Computed values

With r2SCAN+rVV10, we obtain for a neutral manganese antisite on the calcium site in a sheet of Ca₂MnBr₆ (pure-element reservoirs, 27-atom supercell) (remark: doubtful: it includes the strain energy of another functional's geometry) a defect formation energy of 3.29 eV. Calculations on a (101̄1)-oriented surface of MgFe₆Ge₄ in No. 166 (slab thickness = 4.2 Å) with PBEsol+DMFT yield a largest lasting moment of a d shell in the paramagnet of 1.662 μB, a largest instantaneous moment of a d shell of 2.291 μB and a mass enhancement of the quasiparticles of 3.573. With TM, we obtain for a neutral palladium antisite on the nickel site (11-fold site) in Zr₃PdNi₃As₄ in No. 6 (supercell of 33 atoms) a density of states within about 0.4 eV of the Fermi level of 0.377 states/eV per atom. With PBEsol, we obtain for neutral interstitial oxygen in ScNbCo₄ in No. 216 (supercell of 24 atoms) a density of states within about 0.4 eV of the Fermi level of 1.227 states/eV per atom. Calculations on La8As3Se5 in R-3m with r2SCAN yield a lattice constant a of 8.682 Å and a lattice constant c of 21.32 Å. Calculations on a (100)-oriented surface of ScPtIn₂ in No. 139 (slab thickness = 11.2 Å) with HSE06 yield a computed band gap of 0.00 eV. With HSE06, we obtain for a sodium-on-yttrium substitution in M'-YTaO₄ (1 out of 4) a computed widest gap near the Fermi level of 3.501 eV, a computed gap between filled and empty levels of 0.000 eV, a net spin moment of the cell of 2 μB and a largest spin moment on one atom of 0.453 μB. Experiment gives YTaO4 (P2/c) an optical gap of 5.1 eV (at an unstated temperature, from absorption and luminescence, on a powder). With N12, we obtain for a neutral sulfur antisite on the selenium site (next to 3 Hg and 1 Zn) in HgZnSSe in No. 6 (supercell of 32 atoms) a computed widest gap near the Fermi level of 0.305 eV and a computed gap between filled and empty levels of 0.305 eV.